Computed values

At the DFT (r2SCAN) level, WNi7 in No. 139 shows a mean density of states in a window of roughly ±0.2 eV centred on E_F of 0.965 states/eV per atom.
At the DFT (r2SCAN) level, YPd5Al4 in No. 123 shows a calculated density of 7.831 g/cm³, an average nearest-neighbor distance of 2.667 Å, a lattice parameter a of 3.109 Å, a lattice constant c of 15.99 Å and an average distance from the Y site to its 14 nearest neighbors of 3.139 Å.
According to SevenNet-l3i5 (machine-learned potential), RuCoSi in No. 129 (+3% (001) biaxial strain) has a total energy per atom referenced to zero strain of 13.18 meV atom⁻¹ and a direction-averaged in-plane stress σ_ip (positive for tension) of 5.895 GPa.
According to hybrid DFT (HSE06), Pb3Hg2S4Te in No. 160 has a theoretical VBM–CBM gap of 0.32 eV.
According to DFT (LDA), C10H6S2 in No. 2 (under 1.5 GPa) (remark: doubtful) has a hole eff. mass (directional harmonic avg.) of 2.843 mₑ.
At the DFT (r2SCAN) level, TaMoRuCo4Rh in Amm2 (-3% uniaxial strain along [100]) shows a volume of 12.2 A^3/atom.
At the r2SCAN+rVV10 level, hexagonal strontium nickelate in No. 194 (ε_[1-100] = -1.5%, uniaxial) (remark: doubtful) shows a m_e* of 1.31 mₑ.
At the DFT (r2SCAN) level, Ag3Sn in No. 194 (-1.6% (10-10) biaxial strain) shows a volume of 18.7 A^3/atom. In the lab, unstrained Ag3Sn (Pmmn) shows a volume of 18.49 Å³/atom (diffraction).
According to optPBE-vdW, Hf4Nb4Mo in No. 139 (ε_[100] = +1.2%, uniaxial) has a mean density of states in a window of roughly ±0.2 eV centred on E_F of 1.477 states/eV per atom.
At the DFT (PBEsol) level, WAl8 in No. 139 (+2% (001) biaxial strain) shows a mean density of states in a window of roughly ±0.2 eV centred on E_F of 0.475 states/eV per atom, a total energy per atom referenced to zero strain of 5.710 meV atom⁻¹ and a direction-averaged in-plane stress σ_ip (positive for tension) of 2.635 GPa.
At the DFT (LDA) level, C8H14O4 in P1 (+1% biaxial strain in the (010) plane, other dimensions held) shows a theoretical direct gap E_g,dir of 5.033 eV.
According to hybrid DFT (HSE06), Cu2ZnSiS4 in Pmn21 (-0.75% uniaxial strain along [001]) has a lattice parameter a of 7.357 Å, a b lattice parameter of 6.483 Å, a lattice constant c of 6.106 Å, a calculated density of 3.978 g/cm³, an average nearest-neighbor distance of 2.199 Å and a shortest Zn–neighbor distance in the first coordination shell of 2.326 Å. In experiments on Cu2ZnSiS4 (Pmn21), a = 7.437, b = 6.4, c = 6.139 Å (296 K, diffraction, on the paper's own axes). In experiments on unstrained Cu2ZnSiS4 (wurtz-stannite, Pmn21), the density is 3.968 g/cm³ (300 K, X-ray).
According to TPSS, CuIrNi2Al4 in No. 25 has a theoretical VBM–CBM gap of 0.00 eV.
At the PBEsol+D3(BJ) level, Hg2Cd6S7Se in P3m1 (+2% biaxial strain in the (11-20) plane) (remark: doubtful: the gap is so narrow that the bands may be crossed or inverted) shows a theoretical VBM–CBM gap of 0.12 eV.
According to HSE06+BSE, ordered Cd0.75Hg0.25S in No. 38 (+0.75% (010) biaxial strain) has a median of the energy distribution of optical transitions of 4.488 eV.
At the r2SCAN+D3(BJ) level, Hf2Sn3S4Se6 in No. 156 (-1.5% (0001) biaxial strain) shows an out-of-plane strain ε_⊥ for the (0001) orientation of 0.912 %.
At the DFT (PBEsol) level, Hf3Zr3PtNi in R3 (remark: without LO-TO splitting) shows an ω_max(Γ) of 237 1/cm.
According to SOGGA, CrB-type tantalum monoboride (+1% (001) biaxial strain) has a volume of 11.2 A^3/atom. Experiment gives unstrained TaB (Cmcm) a volume of 11.21 Å³/atom (diffraction).
According to r2SCAN+SOC, Ag8In3Sn in No. 160 (+3% uniaxial deformation along [0001], cell otherwise fixed) has a theoretical VBM–CBM gap of 0.00 eV.
At the rev-vdW-DF2 level, Sn2ZrS3Te3 in No. 156 (+1.6% uniaxial deformation along [11-20], cell otherwise fixed) shows a mean density of states in a window of roughly ±0.2 eV centred on E_F of 0.321 states/eV per atom, a total energy per atom referenced to zero strain of 1.308 meV atom⁻¹ and a σ_uniaxial (tensile > 0) of 1.123 GPa.
According to DFT (PBEsol), AlIn4Sb3As2 in No. 160 has a formation energy per atom of -0.12 eV atom⁻¹.
At the DFT (LDA) level, α-cristobalite GeO2 in P41212 (-2.4% uniaxial strain along [110], other dimensions held) shows a m_e* of 0.42 mₑ.
At the DFT (r2SCAN) level, ordered HfSi0.5Ge1.5 in No. 5 shows a calculated density of 9.745 g/cm³, an average nearest-neighbor distance of 2.684 Å, a lattice parameter a of 5.162 Å, a b lattice parameter of 8.828 Å, a lattice constant c of 5.194 Å and a conventional unit cell angle β of 119.7 deg.
According to DFT (r2SCAN), ditantalum silicide in No. 140 (ε_[110] = +2.4%, uniaxial) has a theoretical VBM–CBM gap of 0.00 eV. As measured, unstrained Ta2Si (I4/mcm) has a band gap of 0 eV (metallic, no gap).